Crystal & Symmetry & Case & Theory & Remark & Result & measured \\
\hline
tetragonal Hf$_{2}$ZrNbO$_{8}$ & No. 115 & - & r2SCAN meta-GGA & doubtful & electronic density of states near the Fermi level (within about 0.4 eV) 0.255 states/eV per atom & - \\
tetragonal MnFeCo$_{3}$Ni$_{3}$ & No. 115 & - & SCAN & - & net spin moment 1.65 μB/atom & - \\
GeSi2N4 & Cc & -0.5% uniaxial strain along [010] & DFT-LDA & doubtful & hole eff. mass (directional harmonic avg.) 1.439 m_e & - \\
orthorhombic In$_{2}$AlN$_{2}$Sb & No. 44 & - & DFT (PBEsol) & - & electronic density of states near the Fermi level (within about 0.2 eV) 0.252 states/eV per atom & - \\
tetragonal bismuth oxysulphide (Bi$_{2}$O$_{2}$S) & No. 139 & lattice parameters set to Bi$_{2}$O$_{2}$Se values & HSE06+D3(BJ) & - & computed band gap E$_{g}$ 1.48 eV & - \\
tetragonal SrAl$_{2}$SnO$_{6}$ & No. 123 & - & rigid-ion Morse (force field) & - & shear modulus (VRH average) 72.53 GPa; VRH-averaged elastic modulus E 193.7 GPa; c$_{11}$ 238.9 GPa; c$_{12}$ 206.3 GPa; c$_{13}$ 137.7 GPa; c$_{33}$ 320.4 GPa & - \\
Li2CdSiO4 & C2/m & -2.4% biaxial strain in the (001) plane & HSE06@PBE & - & computed min. direct gap 4.284 eV & - \\
corundum-type thallium sesquioxide & - & - & DFT-LDA & - & cell volume per atom 14.2 Å³ per atom & Tl2O3 (Ia-3): volume = 14.61 Å³/atom (diffraction) \\